Calculations on Cd2Hg3ZnS6 in Cm, No. 8 (P = 4 GPa) with HSE06 yield a computed band gap of 1.38 eV. Calculations on RuInF6 in R-3m, No. 166 with HSE06 (remark: not the ground state) yield a computed band gap of 0.59 eV. With r2SCAN, we obtain for Hf4PtPd in P4/mmm (-1.5% biaxial strain in the (001) plane) a computed band gap of 0.00 eV. With PBEsol, we obtain for Si3C2 in I-4m2, No. 119 a computed band gap of 0.00 eV. Calculations on Tl2GeI4 in I4/mmm, No. 139 with r2SCAN yield a computed band gap of 0.89 eV. With LDA, we obtain for BaAgIn6 in P4/mmm, No. 123 a computed band gap of 0.00 eV. Calculations on Ag2Sn5 in C2/m, No. 12 with LDA yield a computed band gap of 0.00 eV. Calculations on Hf5Bi4 in I4/m, No. 87 ((001)-plane biaxial strain: +0.8%) with HSE06 yield a computed band gap of 0.00 eV. With B3PW91, we obtain for C14H8Se2 in P21/c a computed band gap of 3.59 eV. With HSE06, we obtain for Ga2Al2N3P in R3m, No. 160 a computed band gap of 0.00 eV. Calculations on Hg3ZnSTe3 in R3m, No. 160 with r2SCAN yield a computed band gap of 0.21 eV. With HSE06, we obtain for BiAs2InSe2Te4 in Pm (+3% biaxial strain in the (001) plane, other dimensions held) a computed band gap of 0.61 eV. Calculations on Cu2CdGeTe4 in Ama2 with AM05 yield a computed band gap of 0.00 eV. With HSE12s, we obtain for BaZnSb2 in P4/nmm (+1.6% biaxial strain in the (001) plane) a computed band gap of 0.00 eV. Calculations on YZrSbO6 in P-31c, No. 163 with HSE06 yield a computed band gap of 5.48 eV. Calculations on AlB4Sb3As2 in R3m, No. 160 with HSE06 yield a computed band gap of 0.00 eV. Calculations on Bi3O4I in P4/mmm with HSE06 yield a computed band gap of 2.14 eV. With HLE17, we obtain for TaNb2Se6H3 in Cm (Cm order with 33% unlike pairs) a computed band gap of 1.79 eV. With r2SCAN, we obtain for InSnO3 in P-31m, No. 162 ((0001)-plane biaxial strain: -2.4%) a computed band gap of 1.63 eV. With r2SCAN+D3(BJ), we obtain for TiSn2PtSe8 in P2/m (on the lattice of ZrSn2PtSe8) a computed band gap of 0.20 eV. With HSE06, we obtain for MnOs6Ga in P-6m2, No. 187 (constrained to the MnNi6Ga lattice) a computed band gap of 0.00 eV. With MS-B86bl, we obtain for zinc-blende titanium carbide in F-43m, No. 216 a computed band gap of 0.58 eV. Calculations on Mn4NiC2As in P-6m2, No. 187 ((11-20)-plane biaxial strain: +1.6%) with HSE06 yield a computed band gap of 0.00 eV. With HSE06, we obtain for IrCu11 in C2/m, No. 12 a computed band gap of 0.00 eV. Measurements on AgFeO2 (3-layer polytype, R-3m) find an optical gap of 1.82 eV (powder, diffuse reflectance). Calculations on silver ferrite in P6_3/mmc, No. 194 (up-down-up-down spin configuration) with WC yield a computed band gap of 0.00 eV. Calculations on tantalum disulfide in R-3m, No. 166 (under uniaxial strain of -1% in the [11-20] direction) with LDA yield a computed band gap of 0.00 eV. Calculations on SnGeSeTe in R3m, No. 160 with LDA yield a computed band gap of 0.25 eV. Calculations on Ge3Si3N8 in R3, No. 146 ((0001)-plane biaxial strain: -1.5%) with AM05 yield a computed band gap of 3.27 eV. Measurements on SnSe (orthorhombic, Pnma) find a band gap of 0.9 eV. Calculations on tin selenide in I4/m, No. 87 with HSE06 yield a computed band gap of 1.70 eV. With LDA, we obtain for Au2NiSn in R3m, No. 160 (+5.4% shear deformation between [1-100] and [0001]) a computed band gap of 0.00 eV. Calculations on Ba2Au6SiGe in P4mm, No. 99 (P = 4 GPa) with PBEsol yield a computed band gap of 0.00 eV. In the lab, CuAlS2 (chalcopyrite, I-42d) shows a band gap of 3.5 eV. With DD-r2SCANH+SOC, we obtain for CuAlS2 in R-3m a computed band gap of 2.88 eV.